Simulation summary

Ga2Al3As3Sb2 in P1, neutral Al-on-Ga antisite (next to 4 As), 30-atom cell, from the pure elements | SevenNet-l3i5 (machine-learned potential) | formation energy: -0.3 eV
ScBAs2 in Cm | r²SCAN | electronic density of states near the Fermi level (within about 0.4 eV): 0.220 states/eV per atom
MnBi in P6_3/mmc, (10-10) surface plane, 3.7 Å thin film | PET-OMat-S (machine-learned potential) | surface energy σ: 0.6 J/m2
MgPbSeTe in R3m | PBE | K_0: 45 GPa
MoSiC2 in P63mc, Ta substituting for Mo, 5.56% Ta | PBE (remark: doubtful: the cells may differ in a second way, such as a distortion that only some of them made, so their differences needn't come from the stated change) | a-axis length: 3.119 Å | c-axis lattice parameter: 11.17 Å | average bond length at the dopant site (4 nearest neighbors): 2.100 Å | relative change in volume per atom: 0.269 %
Na2ThF6 in P-62m, neutral Th on the Na site, calculated in a cell of 27 atoms | r²SCAN | total magnetization of the cell: 3 Bohr magnetons
Co2Si-type Ni2Ge, (001) surface plane, 14.5 Å thin film | PBE | surface energy σ: 1.6 J/m2
cubic TiC, (001) surface plane, 6.4 Å thin film | r²SCAN (remark: doubtful) | WF: 4.4 eV [measured: work function 3.8 eV ((001) face, experiment quoted from Oshima et al.)]
HfZrN2Cl2, sheet | LDA | EA: 4.8 eV
InAl2N3 in Cm | PET-OMat-S+D3(BJ) (machine-learned potential) | volume per atom: 12 Å³ per atom
ordered In0.5Al0.5GaS3 in Cm | PBEsol | volume per atom: 20 Å³ per atom
PbCdTe2 in R-3m, (11-20) surface plane, 4.5 Å thin film | PBE | ionization energy: 4.9 eV
MnCo in P-6m2, (11-20) surface plane, 4.9 Å thin film | PBE (remark: doubtful) | WF: 4.5 eV
BaCu2As2 in I4/mmm, (100) surface plane, 8.4 Å thin film | PBEsol | WF: 4.2 eV
Co2Ni2Cu in R-3m, (10-11) surface, 4.2 Å film | PBEsol | WF: 4.8 eV
ordered PtS0.4Se1.6 in P1, vanadium atom occupying a Pt lattice site (site 1 of 5), 1 of 10 replaced | rVV10 | substitutional energy: -0.4 eV
MgO in Fm-3m, (110) surface, 4.5 Å film | PBE | ionization energy: 4.5 eV [measured: MgO (Fm-3m): ionisation energy 6.7 eV (MIES)]
Ru2ZnSi in P4/mmm, (110) surface plane, 8.2 Å thin film | PBEsol | electronic density of states near the Fermi level (within about 0.2 eV): 1.033 states/eV per atom
AgGaBr4 in C2/m, isolated sheet, 1 ML | PBE+D3 | calculated direct gap E_g,dir: 1.434 eV
Mg2ZnO3 in Immm | PBE | formation energy per atom: -2.2 eV/atom
MgSc2Ga2 in P4/mbm, (100) surface, 7.2 Å film | PBEsol | surface energy σ: 1.6 J/m2
ordered Mg0.5Cd0.5S0.25Se0.25Te0.5 in Pmm2 | PET-MAD-S 1.6+D3(BJ) (machine-learned potential) | polycrystalline shear modulus in the Voigt-Reuss-Hill approximation: 15.26 GPa | aggregate Young's modulus Y (VRH): 41.18 GPa | highest Γ-point phonon frequency of the simulation cell: 319.7 cm⁻¹ | ΔH_mix relative to Cd4SSeTe2 (Pmm2) and Mg4SSeTe2 (Pmm2): -1.377 meV per atom
WSSe in Cm, sheet, 3 layers | PBE+D3(BJ) | cleavage energy E_cl: 0.6 J/m2
wurtzite GaN | PBE | volume per atom: 12 Å³ per atom [measured: volume 11.52 Å³/atom (diffraction)]